First-principles data

Within r2SCAN, Y3PbC (Pm-3m) is found to have a V/N of 23.6 Å³ per atom. defect chalcopyrite ZnGa<sub>2</sub>S<sub>4</sub> (I-4, No. 82) was studied in evGW0 from r²SCAN, where its smallest direct gap from eigenvalue self-consistent GW0 equals 4.17 eV. Y2Ni2Hg (Immm) was studied in r2SCAN, where its V/N equals 19.5 Å³ per atom. Within r²SCAN+D4, 1T-PtS<sub>2</sub> is found to have a V/N of 18.9 Å³ per atom. Measurements on PtS2 (P-3m1) find a volume of 18.26 Å³/atom (diffraction). Within HSE06, Al1 As1 is found to have an E<sub>f</sub> of -0.61 eV per atom. Experiment gives Al1 As1 (F-43m) a formation enthalpy of -27.8 kcal/mol (298 K). Within HSE06, La1 O6 Ru1 Sr1 Zn1 (Pc, No. 7) is found to have a calculated band gap of 2.76 eV. Within r²SCAN+U, Cl1 Cr1 Cu6 O8 (Fm-3m, No. 225) (remark: without scattering by electrons or spins; metallic, and in good metals electrons carry most of the heat; the lattice part leaves out scattering by electrons, so may be too high) is found to have a r2SCAN+U phonon thermal conductivity in the a direction at 300 K from Boltzmann transport theory of 9.03 W/m·K, a lattice thermal conductivity along the b axis at 300 K (BTE, r2SCAN+U) of 9.03 W/m·K, a lattice thermal conductivity along the c axis at 300 K (BTE, r2SCAN+U) of 9.03 W/m·K, a lattice thermal conductivity along the most conductive direction at 300 K (BTE, r2SCAN+U) of 9.03 W/m·K and a r2SCAN+U BTE mean phonon thermal conductivity at 300 K neglecting phonon-isotope scattering of 9.46 W/m·K. Within r2SCAN, HoVO4 (I41/a) is found to have a clamped-ion permittivity ε<sub>∞</sub> computed with the r2SCAN functional of 4.66. Within r²SCAN+rVV10, the (001) facet of Pd3 S1 (Cmcm, No. 63) is found to have a surface formation energy of 1.34 J m-2. Within r²SCAN+U with independent particles and r²SCAN+U's gap, Ca2 O3 V1 (P-3m1, No. 164) (gap: own, wavelength: 413, thickness: 200) is found to have an α at λ = 413 nm of 3.63 per μm, a photovoltaic efficiency limit for an absorber thickness of 200 nm of 6.7 % and an independent-particle electronic dielectric constant of 4.42. Ge1 Se1 Te1 (P2<sub>1</sub>/m, No. 11) was studied in HSE06+D3 (remark: without spin-orbit coupling), where its calculated band gap equals 0.00 eV. Within r²SCAN+rVV10, Ba2 Ge1 Se1 (Cmcm, No. 63) is found to have a total magnetic moment per atom of 0.00 Bohr magnetons per atom. Within r2SCAN, LiNd4AgO8 (Cmmm) is found to have an E<sub>f</sub> of -2.89 eV per atom. Within r2SCAN, SrNiO3 (Pm-3m) is found to have an E<sub>f</sub> of -1.74 eV per atom. Within r2SCAN, Pd1 Zn3 (I4/mmm, No. 139) is found to have an energy width of the hyperbolic regime of 0.00 eV, a CIELAB chroma of 4, a L* of 82, an a* value of -1, a CIELAB b* of 4 and a lowest plasma energy E<sub>p</sub> over electric-field directions of 5.45 eV. Within HSE06, on the structure from r²SCAN, Li3 S4 Sb1 (Pmn2<sub>1</sub>, No. 31) is found to have a high-frequency dielectric constant (HSE06) of 4.00.